First-principles data

formula	space group	system	expt.	theory	cell volume per atom [Å³ per atom]
Si2N2O	Cmc21	+2% biaxial strain in the (001) plane	unstrained Si2N2O (Cmc21): volume = 11.81 Å³/atom (diffraction)	PBE+D3(BJ)	12.2
YGaAl2O6	No. 8	-	-	DFT-PBEsol	11.2
SrCaRu2O6	No. 38	uniaxial strain ε = -0.8% along [001]	-	DFT-PBEsol	11.4
SnSi2	I4/mmm	-	-	DFT-PBE	19.8